First-principles data

PBE+D3(BJ) run on ordered ReS₀.₇₅Se₁.₂₅ (space group P3m1) finished: volume = 18.0 Å^3/atom
vdW-DF-cx run on TaVSn₂S₆TeSe (space group P3m1) finished: density of states within about 0.4 eV of the Fermi energy = 0.391 states/eV per atom, spin polarization near the Fermi level = 40.10 %, maximum local spin moment = 1.329 μ_B
vdW-DF-cx run on Ti₇NiSi₈ (space group Cm) finished: calculated band gap Eg = 0.00 eV
DFT-PBE run on ordered Zr₀.₂₅Ti₀.₇₅O₂ (space group C222), uniaxial strain ∥ [010]: +1% (remark: doubtful) finished: directionally averaged hole effective mass (harmonic mean) = 2.797 m_e
MACE-MPA-0 (machine-learned potential) run on klockmannite CuSe (space group P6₃/mmc) finished: volume = 20.6 Å^3/atom; vs experimental value: volume = 19.31 Å³/atom (diffraction)
HSE06@PBE run on BaSrOSe (space group P4/mmm) finished: calculated smallest direct gap = 3.248 eV
vdW-DF-cx run on GeSb₂Se₄, two-dimensional crystal (remark: doubtful) finished: CBM depth below vacuum = 4.73 eV
DFT (r2SCAN) run on AlZr₂NbO₈ (space group I4̄), uniaxial strain ∥ [001]: -3% finished: volume = 10.5 Å^3/atom
DFT-PBEsol run on Be₄La₂YScO₁₀ (space group P1), uniaxial strain ∥ [001]: -3% finished: volume = 10.5 Å^3/atom
EAM (force field) run on Ni₃Cu (space group R3̄m) finished: volume = 11.2 Å^3/atom
DFT-PBEsol run on Fe₂Co₃Ni₃ (space group P4mm), (001)-plane biaxial strain: +3%, cell clamped out of plane finished: density of states within about 0.2 eV of the Fermi energy = 0.808 states/eV per atom, spin polarization near the Fermi level = -58.50 %, maximum local spin moment = 2.758 μ_B, energy relative to the unstrained structure = 26.67 meV/atom, mean in-plane normal stress in the tension-positive convention = 12.80 GPa
PET-OMAD-S (machine-learned potential) run on HfMo₂SnS₈ (space group C2/m) finished: formation energy = -0.77 eV atom⁻¹